When CaMg<sub>2</sub>NBi [P4/mmm] (on the lattice of CaMg2NSb) is calculated with r2SCAN meta-GGA, the E<sub>onset</sub> (α = 10 μm⁻¹) is 1.349 eV, the spectral reflectance at 589 nm is 34.91 %, the optical constant n at 589 nm is 3.690, the extinction coefficient k at 589 nm is 0.824, the optical constant n at 193 nm is 1.312 and the extinction coefficient k at 193 nm is 1.897. We ran GGA-PBEsol on MgGeO3 [C2/m] (remark: without LO-TO splitting) and found that its ω<sub>max</sub>(Γ) is 825 cm-1. When MgGeO3 (R-3) is measured, the highest zone-centre phonon is 719 cm⁻¹ (powder, 293 K, Raman spectroscopy). We ran GGA-PBEsol on Zn<sub>3</sub>Ag<sub>5</sub>Al<sub>4</sub> [Cm] and found that its transverse acoustic velocity v<sub>T</sub> in polycrystalline form is 2.603 km/s and its Θ<sub>D</sub> (elastic) is 346.6 K. We ran BLYP on YNiAl<sub>5</sub> [P4/mmm] and found that its E<sub>f</sub> is -0.52 eV atom⁻¹. When SrCa<sub>2</sub>Cu [P4mm] is calculated with PET-OMat-S (machine-learned potential), the G<sub>Hill</sub> is 10.79 GPa, the VRH Young's modulus is 27.44 GPa, the elastic constant C<sub>11</sub> is 43.48 GPa, the elastic constant C<sub>12</sub> is 7.02 GPa, the elastic constant C<sub>13</sub> is 12.42 GPa and the elastic constant C<sub>33</sub> is 30.16 GPa. We ran HSE06 hybrid DFT on In<sub>5</sub>GaS<sub>8</sub> [I-4] (-2% uniaxial strain along [110]) and found that its computed VBM–CBM gap is 0.00 eV. We ran GGA-PBEsol on MoCu<sub>3</sub> [Pmmn] (on the lattice of MoNi3) and found that its ⟨d<sub>NN</sub>⟩ is 2.440 Å and its Cu-site bond length averaged over the 12 nearest neighbours is 2.526 Å. We ran revPBE0 on Cd<sub>3</sub>Zn<sub>3</sub>S<sub>5</sub>Te [P3m1] and found that its computed VBM–CBM gap is 1.24 eV. We ran mBEEF on Rh<sub>3</sub>Cd [P6<sub>3</sub>/mmc] and found that its computed VBM–CBM gap is 0.00 eV. We ran GGA-PBEsol on Zr<sub>6</sub>Ni<sub>2</sub>ON [C2/m] and found that its average volume per atom is 15.7 A^3/atom. We ran r2SCAN meta-GGA on NaYSeTe [I212121] (remark: doubtful: it relaxed to a cell whose proportions differ from the given one's by over 8%) and found that its E<sub>f</sub> is -1.52 eV atom⁻¹. We ran rev-vdW-DF2 on CaRh3Ga2 [P6/mmm] and found that its E<sub>f</sub> is -0.62 eV atom⁻¹. We ran HSE06 hybrid DFT on YScIn<sub>2</sub>N<sub>4</sub> [P4mm] (+2% biaxial strain in the (001) plane) and found that its computed direct band gap is 1.766 eV, its E<sub>strain</sub> is 8.781 meV atom⁻¹ and its average in-plane stress (σ<sub>xx</sub> + σ<sub>yy</sub>)/2 (tensile > 0) is 5.260 GPa. When Mg2Cd3S3Te2 [R3m] is calculated with HSE06 hybrid DFT, the computed VBM–CBM gap is 1.04 eV. When SrSc<sub>3</sub>Zn<sub>2</sub> [P4/mmm] is calculated with WC (remark: doubtful: it includes the strain energy of another functional's geometry), the E<sub>f</sub> is -0.11 eV atom⁻¹. We ran HSE06 hybrid DFT on delafossite PdCoO<sub>2</sub> [R-3m] (-1.2% biaxial strain in the (0001) plane) and found that its electronic DOS in a window of about ±0.2 eV centered on the Fermi energy is 0.076 states/eV per atom, its E<sub>strain</sub> is 4.124 meV atom⁻¹ and its average in-plane stress (σ<sub>xx</sub> + σ<sub>yy</sub>)/2 (tensile > 0) is -5.543 GPa. When ZnY<sub>2</sub>GeO<sub>6</sub> [R-3] is calculated with HSE06 hybrid DFT, the lowest zone-center optical phonon frequency (negative if imaginary) is 107.5 cm-1. We ran r2SCAN+D3(BJ) on Zr<sub>2</sub>Pt<sub>2</sub>Se<sub>7</sub>Te [P3m1] (+1% uniaxial strain along [1-100]) (remark: without LO-TO splitting) and found that its ω<sub>max</sub>(Γ) is 261 cm-1. When AlBAs<sub>2</sub> [P-4m2] (+0.75% biaxial strain in the (001) plane) is calculated with r2SCAN meta-GGA (remark: without LO-TO splitting), the ω<sub>max</sub>(Γ) is 623 cm-1. We ran DD-RSH-CAM on BaMgAsH [P3m1] (on the lattice of BaMgSbH) and found that its computed direct band gap is 2.224 eV. When Pd2CuSn4 [R-3m] is calculated with r2SCAN+SOC, the average volume per atom is 20.8 A^3/atom. When Fr<sub>2</sub>KAsH<sub>2</sub>F<sub>4</sub> [I4/mmm] is calculated with HSE06 hybrid DFT, the computed direct band gap is 3.306 eV, the directionally averaged hole effective mass (harmonic mean) is 0.968 m0, the G<sub>Hill</sub> is 14.44 GPa, the VRH Young's modulus is 36.62 GPa, the elastic constant C<sub>11</sub> is 49.79 GPa and the elastic constant C<sub>12</sub> is 23.13 GPa. When YSi<sub>2</sub>TaS<sub>8</sub> [I-4m2] is calculated with GGA-PBEsol, the elastic constant C<sub>13</sub> is 59.82 GPa, the elastic constant C<sub>33</sub> is 221.1 GPa, the elastic constant C<sub>44</sub> is 40.62 GPa, the Poisson's ratio (Voigt–Reuss–Hill average) is 0.313, the polycrystalline longitudinal elastic wave velocity v<sub>l</sub> is 5.932 km/s and the transverse acoustic velocity v<sub>T</sub> in polycrystalline form is 3.095 km/s. We ran MACE-MPA-0 (machine-learned potential) on K<sub>2</sub>HgTe<sub>2</sub> [I4/mmm] (remark: doubtful: it relaxed to a cell whose proportions differ from the given one's by over 8%) and found that its elastic constant C<sub>44</sub> is 1.62 GPa, its Poisson's ratio (Voigt–Reuss–Hill average) is 0.287, its polycrystalline longitudinal elastic wave velocity v<sub>l</sub> is 2.047 km/s, its transverse acoustic velocity v<sub>T</sub> in polycrystalline form is 1.119 km/s and its Θ<sub>D</sub> (elastic) is 100.7 K.